According to PBEsol, ZrS in F-43m has a cell volume per atom of 23 Å3/atom. Experiment gives ZrS (P4/nmm) a volume of 19.88 Å³/atom (diffraction).
According to PET-MAD-S 1.6 (machine-learned potential), Ti2SnN in P63/mmc (-2% biaxial strain in the (0001) plane) has a cell volume per atom of 14 Å3/atom.
At the PBEsol level, Ag3GeS4 in Pmn21 (-1% uniaxial strain along [001]) shows a cell volume per atom of 21 Å3/atom.
According to PET-MAD-S 1.6 (machine-learned potential), PbPt$_{6}$Ta in Amm2 (ε$_{biax}$ = -0.5% in the (100) plane) has a cell volume per atom of 17 Å3/atom.
At the BEEF-vdW level, AgB$_{2}$CuSe$_{4}$ in I-4 shows a cell volume per atom of 19 Å3/atom.
According to HSE06, CGaNbTi in P-6m2 has a cell volume per atom of 14 Å3/atom.
At the MACE-MPA-0 (machine-learned potential) level, HgO in P6$_{3}$mc (remark: doubtful: it relaxed to a cell whose proportions differ from the given one's by over 8%) shows a cell volume per atom of 19 Å3/atom. Experiment gives HgO (Imm2) a volume of 16.13 Å³/atom (diffraction).
At the MACE-MPA-0 (machine-learned potential) level, AlSr2NbO6 in P4/mmm shows a cell volume per atom of 13 Å3/atom.
According to PET-MAD-S 1.6 (machine-learned potential), SSc$_{6}$SiTe$_{4}$ in C2/m has a cell volume per atom of 24 Å3/atom.
According to PBEsol, As$_{3}$Ca$_{2}$CsMg$_{2}$ in Pmmm has a cell volume per atom of 31 Å3/atom.
At the Stillinger-Weber (force field) level, Si in C2/m (ε$_{biax}$ = +3.6% in the (010) plane) shows a cell volume per atom of 22 Å3/atom. In experiments on unstrained Si (Fd-3m), the volume is 20.02 Å³/atom (diffraction).
At the PBEsol level, Al$_{4}$AsBN$_{4}$ in R3m (at p = 1 GPa) shows a cell volume per atom of 11 Å3/atom.
At the r2SCAN+D3(BJ) level, ordered BBr$_{1.5}$I$_{1.5}$ in Pm (at p = 6 GPa) shows a cell volume per atom of 26 Å3/atom.
According to r2SCAN, In$_{2}$Sn$_{7}$ in P-31m (ε$_{biax}$ = +1% in the (0001) plane) has a cell volume per atom of 28 Å3/atom.
According to PBEsol, InN$_{2}$Zr$_{3}$ in P6$_{3}$/mmc (at p = 16 GPa) has a cell volume per atom of 14 Å3/atom.
According to PET-OMAD-S+D3(BJ) (machine-learned potential), Mg$_{3}$S$_{2}$Se in Cc has a cell volume per atom of 23 Å3/atom.
According to MACE-MPA-0+D3(BJ) (machine-learned potential), CFI$_{3}$ in Pnma (at p = 3 GPa) has a cell volume per atom of 27 Å3/atom.
At the PBEsol level, CN$_{4}$Ta$_{3}$W$_{2}$ in P3m1 shows a cell volume per atom of 10 Å3/atom.
According to PBEsol, AuBi$_{2}$Cs$_{3}$K$_{2}$ in R-3m has a cell volume per atom of 42 Å3/atom.
According to PET-OMat-S (machine-learned potential), Co$_{4}$NiRh in P-6m2 has a cell volume per atom of 12 Å3/atom.
At the SevenNet-l3i5 (machine-learned potential) level, Cu$_{3}$FeNi$_{3}$Pd in P4mm shows a cell volume per atom of 12 Å3/atom.
According to r2SCAN, AtBaKO$_{6}$Sr in F-43m has a cell volume per atom of 17 Å3/atom.
According to r2SCAN, CaRhCoP2 in I-4m2 (at 4 GPa) has a cell volume per atom of 15 Å3/atom.
At the MEAM (force field) level, Co$_{2}$Cr in Cm (at p = 12 GPa) shows a cell volume per atom of 11 Å3/atom.